BiSb3Se3Te3 (space group P1), neutral Sb-on-Te antisite (next to 3 Sb), 30-atom cell, from the pure elements | PBE | energy of formation: 0.72 eV
V₂MoO₈, Ti-on-vanadium substitution (Ti_V) (site 2 of 2) in a sheet, on 1 of 6 sublattice sites | r2SCAN (remark: doubtful) | ionisation energy: 8.80 eV
hcp Lu, (0001) slab, slab thickness = 5.5 Å | PBE | WF: 3.26 eV [experiment: Lu (P63/mmc): work function 3.3 eV (experimental value quoted from Michaelson's 1977 compilation)]
NaAlSSe (space group R3m), (11-20) surface, 12.6 Å film | LDA | ionisation energy: 5.07 eV
monoclinic TiGe₂O₆ (space group C2, monoclinic), (0 0 1) slab, slab thickness = 5.8 Å | PBEsol | electron affinity (EA): 4.91 eV
monoclinic Sc₈YGaN₁₀ (space group P2/m, monoclinic) | HSE06 | calculated band gap: 1.14 eV
hexagonal Rh₂Al₅ (space group P6₃/mmc, hexagonal), neutral Al vacancy (V_Al) (next to 4 Al and 3 Rh), 28-atom supercell | revPBE | electronic DOS in a window of about ±0.4 eV centered on the Fermi energy: 0.319 states/eV per atom
trigonal Te, (0001) slab, slab thickness = 6.0 Å | PBEsol | surface energy: 0.22 J m⁻²
MgZn2Cd3O6 (space group P3m1) | r2SCAN (remark: doubtful: it includes the strain energy of another functional's geometry) | energy relative to the composition-weighted average of MgZn₅O₆ and MgCd₅O₆ in their P3m1 forms: 34.46 meV atom⁻¹
rhombohedral B₂O₃ (space group R3̄c, rhombohedral), 2D slab, N = 2 layers | LDA | electron affinity (EA): 2.73 eV
rock-salt ZrC (space group Fm3̄m, cubic), (0 0 1) slab, slab thickness = 11.8 Å | PBE | electronic DOS in a window of about ±0.2 eV centered on the Fermi energy: 0.171 states/eV per atom
zinc-blende ZnS, (1 1 0) slab, slab thickness = 15.2 Å | PET-MAD-S 1.6 (machine-learned potential) | surface energy: 0.55 J m⁻²